DFT results

At the PET-MAD-S 1.6 (machine-learned potential) level, GaSc6N7 (Immm, #71) (biaxially strained by +1% in the (100) plane) shows a volume of 11.2 Å³/atom. According to DFT-r2SCAN, Pd2Pt4GeSi2 (Immm, #71) (+3% uniaxial strain parallel to [010]) has a volume of 15.9 Å³/atom. According to DFT-PBE, Al8Mn4Ti (I4/mmm, #139) has a volume of 14.0 Å³/atom. At the DFT-PBEsol level, HfCdAs2O8 (I-4m2, #119) (biaxially strained by -2.4% in the (001) plane) shows a volume of 11.8 Å³/atom. According to SevenNet-l3i5 (machine-learned potential), ZrO2 (P42/nmc, #137) has a volume of 11.7 Å³/atom. Measurements on it find a volume of 11.16 Å³/atom (diffraction). At the DFT-PBE level, MgTiO3 (C2/c) shows a volume of 12.8 Å³/atom. Measurements on MgTiO3 (R-3) find a volume of 10.25 Å³/atom (diffraction). According to DFT-PBEsol, MgZn2O3 (P3m1) has a volume of 11.9 Å³/atom. According to PET-MAD-S 1.6 (machine-learned potential), Hg6SeTe5 (Cmmm, #65) has a volume of 27.7 Å³/atom. According to r²SCAN+rVV10, Pt (Fm-3m) has a volume of 15.2 Å³/atom. Measurements on it find a volume of 15.09 Å³/atom (diffraction). At the DFT-PBEsol level, ordered In0.25Ga0.25Al0.5Sb0.25As0.75 (Amm2, #38) shows a volume of 25.6 Å³/atom. According to WC, Sn2Ni3PdSi2 (Pm, #6) (biaxially strained by -0.5% in the (001) plane) has a volume of 15.3 Å³/atom. According to CHGNet 0.3.0 (machine-learned potential), VTi2HfO8 (Pmmm, #47) has a volume of 11.1 Å³/atom. At the PBE+D3(BJ) level, ordered InSe0.5S0.5 (R3m, #160) (biaxially strained by +2.25% in the (0001) plane) shows a volume of 28.4 Å³/atom. At the Tersoff (force field) level, B3 ZnO (biaxially strained by -3% in the (110) plane) shows a volume of 11.6 Å³/atom. In the lab, unstrained ZnO (P63mc) shows a volume of 11.90 Å³/atom (293 K, diffraction). According to LAK, RuLaBa2O6 (P-1, #2) has a volume of 16.2 Å³/atom. Measurements on it find a volume of 15.59 Å³/atom (diffraction). At the rigid-ion Morse (force field) level, SnZr3Ba4O12 (P4/mmm, #123) (biaxially strained by +1% in the (001) plane) shows a volume of 14.8 Å³/atom. At the PET-MAD-S 1.6 (machine-learned potential) level, HfTiW2Mo2 (Imm2) shows a volume of 17.5 Å³/atom. According to PET-OMat-S (machine-learned potential), BiInCu6 (Pmm2, #25) has a volume of 15.3 Å³/atom. According to PBE+U, MnCrP2O8 (P21/m, #11) has a volume of 11.6 Å³/atom. At the DFT-PBEsol level, IrRu2HfO8 (P2/m, #10) shows a volume of 10.9 Å³/atom. At the PET-OMAD-S (machine-learned potential) level, ordered Sn0.25Si0.75 (P3m1, #156) (biaxially strained by -0.8% in the (0001) plane) shows a volume of 23.0 Å³/atom. According to EAM (force field), MoW6 (Fmmm, #69) (-0.75% uniaxial strain parallel to [010]) has a volume of 15.8 Å³/atom. At the optB88-vdW level, Li2TaVO6 (R3) (+2% uniaxial strain along [0001]) shows a volume of 10.3 Å³/atom. According to PET-OMat-S (machine-learned potential), AuNiMn2Sb2 (R3m, #160) has a volume of 19.8 Å³/atom. According to DFT-r2SCAN, BeSc2P2S (P-6m2) has a volume of 21.3 Å³/atom. According to DFT-PBEsol, TaN (P63mc, #186) has a volume of 12.8 Å³/atom. As measured, TaN (P6/mmm) has a volume of 11.28 Å³/atom (diffraction). At the PET-OMat-S (machine-learned potential) level, Pt2CoMo3Si3 (P3m1, #156) shows a volume of 16.2 Å³/atom. According to rigid-ion Morse (force field), ordered Sn0.25Ge0.5Si0.25O2 (Pmmm, #47) has a volume of 9.7 Å³/atom. According to DFT-PBE, Mg2CdZn5Se8 (R3m) has a volume of 25.2 Å³/atom. At the optB88-vdW level, ordered W0.25Mo0.75Te2 (Imm2, #44) (at 4.5 GPa) shows a volume of 24.8 Å³/atom. According to SevenNet-0+D3(BJ) (machine-learned potential), ordered Sr0.5Ba0.5TiO3 (Amm2, #38) has a volume of 12.6 Å³/atom. According to PBE+U, Cr2CuO4 (Fd-3m, #227) has a volume of 10.8 Å³/atom. As measured, Cr2CuO4 (I41/amd) has a volume of 10.13 Å³/atom (295 K, diffraction).